compound	symmetry	system	functional	remark	result	lab value
PbSnSSe	Pm	(001) in-plane biaxial strain of -2%	rev-vdW-DF2	-	calculated electronic band gap 0.4 eV	-
TiO2-II	Pbcn	-	PET-MAD-S 1.6 (machine-learned potential)	-	atomic volume 10 Å3/atom	TiO2 (P42/mnm): volume = 10.38 Å³/atom (diffraction)
MoNb4N5	Immm	-	PET-MAD-S 1.6 (machine-learned potential)	-	lowest zone-center optical phonon frequency (negative if imaginary) -282.2 cm⁻¹	-
MgMnTe2	P-3m1	-	PBE	not the ground state	formation energy -0.4 eV per atom	-
Ge2NBr	Pmn21	-	rev-vdW-DF2	doubtful	harmonic mean of the directional hole effective masses 0.830 m₀	-
Fe4Co4CN	P4/mmm	-	PBEsol	-	atomic volume 10 Å3/atom	-
CaPbHf2O6	P4/mmm	-	MACE-MPA-0 (machine-learned potential)	without LO-TO splitting	ω_max(Γ) 803 cm⁻¹	-
M'-YTaO4	P2/c	-	LDA	-	harmonic mean of the directional hole effective masses 1.797 m₀	-
Fe2Pt2PdNi	Cm	+2.4% uniaxial strain parallel to [100]	PBEsol	-	net magnetization 1.2 μ_B/atom	-
Pb2FeNbO6	Pmm2	no spin	PBEsol	-	a 3.912 angstrom; unit-cell edge length b 7.775 angstrom; lattice constant c 3.966 angstrom; crystallographic density D_x 9.074 g/cm^3; mean nearest-neighbor separation 2.032 angstrom	PbNb0.5Fe0.5O3 (alloy, rhombohedral perovskite, R3m): density = 8.47 g/cm³ (ceramic, 298 K, X-ray density, X-ray diffraction)
Ti3Co3Ge2Si	P-6	-	PET-OMat-S (machine-learned potential)	without LO-TO splitting	ω_max(Γ) 405 cm⁻¹	-
BiRuO3	R3c	-0.75% uniaxial strain along [0001]	PBE	-	atomic volume 12 Å3/atom	-
VS2	P-3m1	on the lattice of HfS2	PBE+D3(BJ)	without LO-TO splitting	ω_max(Γ) 278 cm⁻¹	-
Pb2SbNbO6	Amm2	(001) in-plane biaxial strain of +2.4%	PBEsol	-	longest Nb–neighbour distance in the first coordination sphere 1.952 angstrom; ε_zz (z normal to the (001) plane) -4.120 %	-
ordered Ti0.75Zr0.25O2	Cmmm	-	SevenNet-l3i5 (machine-learned potential)	-	atomic volume 10 Å3/atom	-
h-BN	P63/mmc	+1% uniaxial strain along [0001]	LDA	-	conduction-band effective mass 0.52 m₀	-